DFT results

- Sr2NbTiO6 (space group I4/m, No. 87): SevenNet-0 (machine-learned potential) (remark: without LO-TO splitting) highest Γ-point phonon frequency 670 cm-1
- B1 MgO, +1.5% biaxial strain parallel to (111): PBEsol (remark: without LO-TO splitting) highest Γ-point phonon frequency 371 cm-1 [lab value: unstrained MgO (rocksalt, Fm-3m): highest zone-centre phonon = 396 cm⁻¹ (single crystal, 300 K, infrared spectroscopic ellipsometry)]
- B2PN (space group P-4m2): PBE (remark: without LO-TO splitting) highest Γ-point phonon frequency 897 cm-1
- Ge3Si (space group P3m1): PBEsol (remark: without LO-TO splitting) highest Γ-point phonon frequency 390 cm-1